Q: What does HSE06@PBE give for Al1 Ga2 N3 [P3m1] (+0.75% isotropic strain within the (0001) plane)?
A: The computed minimum direct band gap is 3.638 eV.
In experiments on Al1 Ga2 N3 (alloy, P63mc), the band gap is 4.09 eV (film, photoluminescence peak).

Task: estimate the PET-OMat-S+D3(BJ) (machine-learned potential) result for Mg1 N2 Pb1 [R-3m].
Answer: volume per atom 12 Å³/atom

Q: What does GGA-PBE give for S3 Sb1 Tl3 [R3m] (uniaxial strain ε = +1.5% along [11-20])?
A: The computed minimum direct band gap is 1.191 eV.

Q: What does GFN1-xTB (tight binding) give for Al3 As1 P2 [Imm2] (remark: without LO-TO splitting)?
A: The highest Γ-point phonon frequency is 402 1/cm.

Task: estimate the GGA-PBE result for Li2La2Zr3Se10 [I4/mmm] (at 4 GPa) (remark: doubtful).
Answer: density of states within about 0.4 eV of the Fermi energy 0.083 states/eV per atom

Task: estimate the AM05 result for 1T-lithium vanadium disulfide (remark: not the ground state; doubtful: it relaxed to a cell whose proportions differ from the given one's by over 8%).
Answer: density of states within about 0.2 eV of the Fermi energy 0.436 states/eV per atom, average v$_F$ 2.918 10⁵ m/s and maximum spin magnetic moment on a single atom 0.000 μ_B

Task: estimate the rev-vdW-DF2 result for Al1 B5 N4 P2 [P3m1] (at a pressure of 1 GPa).
Answer: computed band gap E$_g$ 0.0 eV

Q: What does GGA-PBE give for Ge6 Si5 Ta1 [P-4m2]?
A: The computed band gap E$_g$ is 0.0 eV.

Task: estimate the revPBE result for Al1 Bi2 O6 Ti1 [P4/mmm].
Answer: density of states within about 0.2 eV of the Fermi energy 0.330 states/eV per atom

Task: estimate the DFT-LDA result for wurtzite zinc sulfide [P6$_3$mc] (uniaxial strain ε = -1% along [11-20]).
Answer: computed band gap E$_g$ 2.0 eV
As measured, unstrained ZnS (2H, P63mc) has a band gap of 3.91 eV (2 K, gap at Gamma).

Task: estimate the GGA-PBE result for cubic perovskite SnTiO$_3$.
Answer: volume per atom 12 Å³/atom

Q: What does HSE06@PBE give for Ca1 O6 Sn2 Sr1 [Fm-3m] (at a pressure of 2.5 GPa)?
A: The computed minimum direct band gap is 3.518 eV.

Q: What does r2SCAN meta-GGA give for Ga2 In1 N4 Sc1 [P2/m]?
A: The ⟨d$_{NN}$⟩ (Ga site, 6-fold coordination) is 2.154 angstrom.

Task: estimate the MACE-MPA-0 (machine-learned potential) result for Au1 Pd1 [P6$_3$/mmc].
Answer: ΔE$_f$ 0.3 eV/atom

Task: estimate the TPSS result for dhcp Pd [P63/mmc].
Answer: density of states within about 0.2 eV of the Fermi energy 2.222 states/eV per atom and average v$_F$ 2.324 10⁵ m/s

Q: What does GGA-PBEsol give for As2 C1 Sc2 Sr2 [P-6m2]?
A: The lattice parameter a is 4.011 angstrom, the cell length c is 12.47 angstrom, the D$_{calc}$ is 4.080 g/cm^3 and the mean nearest-neighbour (NN) spacing is 2.642 angstrom.